Calculated properties

HfZrVSe6 in No. 146; vdW-DF; computed band gap: 0.00 eV
InSeO3H in No. 2; DFT-HSE06; computed band gap: 3.63 eV
Ge4SeTe3 in No. 8, -3.6% biaxial strain in the (001) plane; DFT-HSE06; computed band gap: 0.43 eV
La2FeHgO6 in No. 148, on the lattice of La2FeZnO6; DFT-HSE06 (remark: doubtful: the run may have ended in a false, metastable or unconverged electronic or spin state); computed band gap: 2.10 eV
Y2AuMg in No. 225, +2% biaxial strain in the (111) plane, other dimensions held; mBEEF; computed band gap: 0.00 eV
TiAl7 in No. 225, +1% biaxial strain in the (001) plane; DFT (LDA); computed band gap: 0.00 eV
CoCu2In3 in No. 164; PBEsol+SOC; computed band gap: 0.00 eV
W2B in No. 140, -2.25% uniaxial strain along [001]; DFT-HSE06; computed band gap: 0.00 eV; vs lab value: unstrained W2B (I4/mcm): band gap 0 eV (a metal, no gap)
VAl4 in I4/m; HSE12s; computed band gap: 0.00 eV
YBiO2Te in No. 11; DFT-HSE06; computed band gap: 1.98 eV
Mg2Cu in No. 225; DFT-r2SCAN; computed band gap: 0.00 eV; vs lab value: Mg2Cu (Fddd): band gap 0 eV (metallic, no gap)
C4H5BrClN3 in No. 2, +4.5% biaxial strain in the (001) plane, other dimensions held; HSE06+D3; computed band gap: 3.71 eV
In3As2Sb in Immm, +1% biaxial strain in the (001) plane; HISS; computed band gap: 0.00 eV
ReO3-type WO3, +3% shear strain between [110] and [001]; r2SCAN0; computed band gap: 2.63 eV; vs lab value: unstrained WO3 (monoclinic, P21/c): band gap 2.61 eV (powder, UV-vis diffuse reflectance)
Co2PtNi in No. 51, at 8 GPa; rMS-RPBEl; computed band gap: 0.00 eV
Ta6CuC3S6 in No. 12; DFT-HSE06; computed band gap: 0.00 eV